Calculated properties

With PBEsol, we obtain for Mg2SeTe (R-3m) (remark: without LO-TO splitting) a highest Γ-point phonon frequency of 303 cm-1.
With PBE0-1/3, we obtain for KTlS3 (Cmc21, No. 36) a computed bandgap energy of 2.72 eV.
Calculations on ScLiZnAl (F-43m, No. 216) with HSE06 yield a lowest ω_opt(Γ) (< 0 if imaginary) of 199.1 cm-1.
With LDA, we obtain for Rb2Mg2AsBi (P4mm, No. 99) a hole effective mass (harmonic mean over directions) of 0.439 m0.
Calculations on YScGa2N4 (P4/mmm, No. 123) with HSE06 yield a C33 of 348.8 GPa, a C44 of 153.2 GPa, a νH of 0.215, a polycrystalline longitudinal sound velocity of 7.994 km s⁻¹, an isotropic aggregate VS of 4.814 km s⁻¹ and a Debye temperature from elastic constants of 703.0 K.
Calculations on ZrIrSb (F-43m, No. 216) (-1.2% biaxial strain in the (001) plane) with HSE03 yield a computed minimum direct energy gap of 2.318 eV. In the lab, unstrained ZrIrSb (F-43m) shows a smallest direct gap of 1.9 eV (powder, diffuse reflectance).
Calculations on TiSiC2 (R3m) with SOGGA (remark: without LO-TO splitting) yield a highest Γ-point phonon frequency of 758 cm-1.
Calculations on GaAl2Sb3 (P3m1) (at 8 GPa) with r²SCAN yield a lowest ω_opt(Γ) (< 0 if imaginary) of 34.10 cm-1, a κl,avg (300 K) of 30.07 W/m·K, a phonon thermal conductivity perpendicular to the c-axis at 300 K of 30.39 W/m·K, a lattice thermal conductivity κL along c at 300 K of 29.42 W/m·K and a directionally averaged lattice thermal conductivity at 300 K without isotope scattering of 30.84 W/m·K.
Calculations on SnPt2Se6 (P-3m1, No. 164) (+1.5% biaxial strain in the (0001) plane, other dimensions held) with r2SCAN+D3(BJ) yield a lowest ω_opt(Γ) (< 0 if imaginary) of 19.27 cm-1.
With HSE06, we obtain for VSi2C3 (P3m1, No. 156) a C44 of -112.7 GPa and a highest spin magnetic moment among all atomic sites of 0.848 μ_B.
Calculations on Bi2S2Se (Immm, No. 71) with PBEsol yield an isotropic aggregate VS of 1.435 km s⁻¹ and a Debye temperature from elastic constants of 155.6 K.
With OFR2, we obtain for CuAlSi2O6 (R32, No. 155) an effective mass of electrons of 0.35 m0.
Calculations on RaMgPH (P3m1) (-0.5% biaxial strain in the (0001) plane) with r2SCAN+D3(BJ) yield an ε(0) of 13.6.
Calculations on BaSi2 (P6/mmm, No. 191) (-2% biaxial strain in the (11-20) plane) with PBEsol yield a lowest ω_opt(Γ) (< 0 if imaginary) of -50.46 cm-1.
Calculations on ZrNiCuAl (P-3m1) with HSE06 yield an electronic density of states near the Fermi level (within about 0.2 eV) of 0.406 states/eV per atom, a modulus of rigidity (Hill average) of 70.48 GPa, a Hill Young's modulus EH of 181.4 GPa, a C11 of 252.2 GPa, a C12 of 93.28 GPa and a C13 of 88.24 GPa.
Calculations on LaO (Fddd) with PBEsol yield a V/N of 24.4 A^3/atom.
Calculations on ScHfAl (P4/nmm) with r²SCAN yield an electronic density of states near the Fermi level (within about 0.2 eV) of 0.846 states/eV per atom, a free-carrier plasma energy averaged over all directions of 2.805 eV, an ab-plane unscreened plasma frequency of 3.048 eV, an intraband plasma frequency ωp (E ∥ c) of 2.243 eV, a ρ × λ (directional average) of 18.36 10⁻¹⁶ Ω m² and a bulk resistivity × MFP, basal plane of 16.33 10⁻¹⁶ Ω m².
Calculations on BaRh2GeAs (I4mm, No. 107) (+1.5% biaxial strain in the (001) plane) with HSE06 yield an electronic density of states near the Fermi level (within about 0.2 eV) of 0.359 states/eV per atom, an E(ε) − E(0) of 4.167 meV/atom and an avg. in-plane stress (+ = tension) of 2.143 GPa.
Calculations on C38-type MnAlGe (-1% biaxial strain in the (110) plane) with PBEsol+DMFT yield a largest paramagnetic-state d-shell local moment at long times of 2.038 μ_B and a maximum short-time (τ = 0) d-shell moment of 2.636 μ_B.
With r²SCAN, we obtain for MgCdSi2P4 (I-4, No. 82) a computed bandgap energy of 1.73 eV.
Calculations on Rb3AlH6 (Fm-3m) with r²SCAN yield a V/N of 17.1 A^3/atom.
With HSE06, we obtain for V2IrC (R3m, No. 160) a V/N of 11.2 A^3/atom.
Calculations on K2BaTa2O7 (I4/mmm, No. 139) (at 16 GPa) with r²SCAN yield a computed bandgap energy of 2.66 eV.
Calculations on KZrF5 (Immm, No. 71) with SG4 (remark: without LO-TO splitting) yield a highest Γ-point phonon frequency of 590 cm-1.
Calculations on MgZnSeS (P1, No. 1) (+2.4% biaxial strain in the (001) plane) with PET-MAD-S 1.6 (machine-learned potential) yield a V/N of 22.9 A^3/atom.
Calculations on NbTiMn4 (F-43m, No. 216) (on the lattice of HfTiMn4) with PBEsol (remark: without LO-TO splitting) yield a highest Γ-point phonon frequency of 348 cm-1.
With LDA, we obtain for Ca4BiTe2I (I4/mmm, No. 139) a V/N of 31.1 A^3/atom.
Calculations on SrCaSF2 (I4mm) (1 + 1 superlattice) with HSE06+BSE yield a binding energy of the lowest Q = 0 exciton of 0.671 eV, a lowest optically allowed excitonic transition energy of 3.999 eV and a 589 nm refractive index with excitonic contributions included of 2.107.
Calculations on CaNb2O6 (C2/m) with HSE06 yield a computed bandgap energy of 5.36 eV.
With mBEEF, we obtain for Ca4PSbO (I4mm, No. 107) an effective mass of electrons of 0.31 m0.
Calculations on chalcostibite CuSbS2 (Pnma, No. 62) with r2SCAN+D3(BJ) (remark: without LO-TO splitting) yield a highest Γ-point phonon frequency of 350 cm-1. Experiment gives CuSbS2 (orthorhombic chalcostibite, Pnma) a highest zone-centre phonon of 332 cm⁻¹ (film, Raman spectroscopy).
With LDA, we obtain for Sc2InN3 (P-3m1, No. 164) (-0.5% uniaxial strain along [0001]) a computed bandgap energy of 0.96 eV.